First-principles data

DFT (LDA) predicts that VZrTi2Ge2 in P-4m2 (under biaxial strain of -1% in the (001) plane) has a cell volume per atom of 15.6 Å³ per atom. DFT (LDA) gives Cu2BaGeSe4 in I222 a cell volume per atom of 23.9 Å³ per atom. SCAN gives Cu2IrTa in I4/mmm a cell volume per atom of 13.5 Å³ per atom. DFT-PBEsol predicts that CdHg4Te5 in I-4 has a cell volume per atom of 34.4 Å³ per atom. DFT-PBEsol predicts that Ag4Au3 in Immm (+3.6% [010] uniaxial strain) has a cell volume per atom of 16.9 Å³ per atom. PET-OMat-S (machine-learned potential) gives ordered Sc0.75Al0.25N in Pm-3m (under biaxial strain of +1.5% in the (001) plane) a cell volume per atom of 11.2 Å³ per atom. hybrid DFT (HSE06) predicts that Sr2La2O2Te3 in C2/m has a cell volume per atom of 29.8 Å³ per atom. DFT-PBEsol predicts that CdS in P63mc has a cell volume per atom of 24.7 Å³ per atom. Measurements on CdS (F-43m) find a volume of 24.81 Å³/atom (diffraction).